Calculated properties

[HISS] RhPt3 intermetallic (Pm-3m, no. 221), +1.2% biaxial strain in the (001) plane: computed band gap = 0.0 eV
[AM05] Ca2Sr2NaB3N6 (Fmmm, no. 69): mean electron effective mass = 0.39 m_e
[optB88-vdW] LiVTe2 (lithium vanadium telluride) (P63/mmc, no. 194): volume = 22 Å³/atom
[HSE06] CoTiCl6 (cobalt titanium chloride) (R-3, no. 148): onset of strong absorption (10 per μm) = 3.181 eV, reflectance at 589 nm = 15.35 %, refractive index at 589 nm = 2.288, refractive index at 193 nm = 1.541, extinction coefficient at 193 nm = 0.651
[r²SCAN0] gamma-Si3N4 (Fd-3m): computed smallest direct gap = 5.973 eV; vs observed: band gap 4.85 eV (powder, soft X-ray emission and absorption)
[LC-ωPBE] chalcopyrite cadmium germanium arsenide, +1.5% biaxial strain in the (110) plane: computed band gap = 4.5 eV; vs observed: unstrained CdGeAs2 (chalcopyrite, I-42d): band gap 0.53 eV (298 K)
[GGA-PBEsol] Ti4NiCu3 (Pmm2): volume = 14 Å³/atom
[WC] TiTa2Mo (P4/mmm): density of states within about 0.2 eV of the Fermi level = 1.395 states/eV per atom, mean Fermi velocity = 3.788 10⁵ m/s
[r²SCAN+rVV10] 2H-WTe2 (P63/mmc), +0.75% uniaxial strain along [11-20]: median energy of the optical transitions = 3.579 eV, energy relative to the unstrained cell = 0.557 meV/atom, uniaxial stress, positive in tension = 0.946 GPa
[PET-OMat-S (machine-learned potential)] CaPtP6 (calcium platinum phosphide) (C2/m, no. 12): bulk modulus = 43 GPa
[HSE12] Na4ZnSb2 (sodium zinc antimonide) (R-3m, no. 166): computed band gap = 1.5 eV
[HISS] cubic lanthanum ferrite (Pm-3m, no. 221): net magnetic moment = 1.0 μB/atom; vs observed: LaFeO3 (orthorhombic perovskite, Pnma): saturation moment per atom 0.0088 μB (single crystal, in a saturating field, weak ferromagnetic moment of canted antiferromagnet, bulk)
[BEEF-vdW] Hf3Au5 intermetallic (P4/mmm, no. 123), on the lattice of Ti3Au5: density of states within about 0.2 eV of the Fermi level = 0.557 states/eV per atom
[rVV10] C2H9N4O4As (Cc, no. 9), at 1.5 GPa: computed smallest direct gap = 4.463 eV
[TPSSh] ordered Mg0.5Cd0.25Zn0.25Te (Cm, no. 8), -1% uniaxial strain along [001]: computed band gap = 2.2 eV
[rMS-RPBEl] VNiSb (Pnma), on the lattice of VNiAs: density of states within about 0.4 eV of the Fermi level = 0.780 states/eV per atom
[r²SCAN+rVV10] Zr4TiMg5 (P4/mmm), -1% biaxial strain in the (001) plane: computed band gap = 0.0 eV
[SevenNet-0 (machine-learned potential)] Sc3NbCo4 intermetallic (P4/mmm, no. 123): elastic constant C44 = 34.07 GPa, Poisson's ratio (Hill average) = 0.403, longitudinal speed of sound in a polycrystal = 5.379 km/s, transverse speed of sound in a polycrystal = 2.165 km/s, elastic Debye temperature = 295.6 K
[HSE06] NaCaP (sodium calcium phosphide) (F-43m, no. 216): lattice constant a = 6.766 Å, density = 2.017 g/cm³, mean distance to the nearest neighbour = 2.930 Å
[PET-OMat-S (machine-learned potential)] Sc5S6 (C2/m): volume = 19 Å³/atom
[r²SCAN] Au4SnGeSb2 (Imma), Imma order with 62% unlike pairs: formation energy = 0.0 eV/atom
[r²SCAN] Ca2CdTe3 (calcium cadmium telluride) (Immm, no. 71), on the lattice of Ca2MgTe3: bulk modulus = 48 GPa
[GGA-PBEsol] CdSnO3 (R-3c): extinction coefficient at 193 nm = 0.923
[r²SCAN-L] ordered BaI1.5Br0.5 (P-3m1, no. 164): formation energy = -2.1 eV/atom